Simulation summary

Hf3SnO8 (Cmmm); r²SCAN; computed minimum vertical band gap 2.705 eV
NiAg2Mn2O6 (R3); rMS-RPBEl (remark: doubtful: it includes the strain energy of another functional's geometry); ΔE_f -1.0 eV per atom
Li6PO5Cl (F-43m); rSCAN; strong optical absorption onset E_onset at 10 μm⁻¹ 7.404 eV; reflectivity at 589 nm 5.939 %; index of refraction n for 589 nm light 1.645; extinction coefficient at 589 nm 0.000; index of refraction n for 193 nm light 1.964; extinction coefficient at 193 nm 0.053
SnC (R3m); GAM; ΔE_f 0.9 eV per atom
SrWAs3 (C2/m); GGA-PBEsol; density of electronic states g(E) within roughly 0.2 eV on either side of the Fermi level 0.433 states/eV per atom
Tl2Te5 (C2/m); MACE-MPA-0 (machine-learned potential); ΔE_f -0.2 eV per atom
B4P3Bi (Amm2); GFN1-xTB (tight binding); elastic Debye temperature θ_D 614.2 K
D03 Fe3Ge, (110) plane strained biaxially by +2%; GGA-PBEsol; density of electronic states g(E) within roughly 0.2 eV on either side of the Fermi level 0.791 states/eV per atom; average band velocity magnitude at E_F 2.809 10⁵ m/s; spin polarization near the Fermi level -23.08 %; maximum local spin moment 2.535 μB; avg. in-plane stress (+ = tension) 7.073 GPa; vs measured: unstrained Fe3Ge (Pm-3m): ordered moment 2.2 μB (for Fe, magnetization and Mossbauer spectroscopy)
FeSbP (Pmn21), in the RuSbP lattice; r²SCAN; B_0 81 GPa
Cu2CdGeTe4 (I-4); r²SCAN; ΔE_f -0.2 eV per atom
ordered Mg0.25Hg0.75S (R3m), (0001) plane strained biaxially by +1.6%; BLYP+D3(BJ); energy relative to the unstrained structure 3.414 meV atom⁻¹; avg. in-plane stress (+ = tension) 1.305 GPa
LaTeO (Cmce); r²SCAN; density of electronic states g(E) within roughly 0.4 eV on either side of the Fermi level 0.170 states/eV per atom
chromium disilicide (Fddd), under +2.25% shear between [010] and [100]; r²SCAN; median optical transition energy 2.630 eV; energy relative to the unstrained structure 3.373 meV atom⁻¹; shear stress 4.152 GPa
TaV5Nb (P-1), at 20 GPa; r²SCAN; unit cell dimension a 5.207 Å; lattice parameter b 6.646 Å; lattice constant c 6.712 Å; mass density 9.335 g/cm3; avg. NN distance r_NN 2.481 Å; min. V–1NN distance 2.420 Å
CaBi2Ta2O9 (I4/mmm); GGA-PBEsol; strong optical absorption onset E_onset at 10 μm⁻¹ 3.552 eV; reflectivity at 589 nm 20.73 %; index of refraction n for 589 nm light 2.672; extinction coefficient at 589 nm 0.000; index of refraction n for 193 nm light 2.139; extinction coefficient at 193 nm 1.920
MnPt2Pd8 (C2/m), spins alternating (010) planes; GGA-PBEsol; total magnetic moment per atom 0.0 μ_B/atom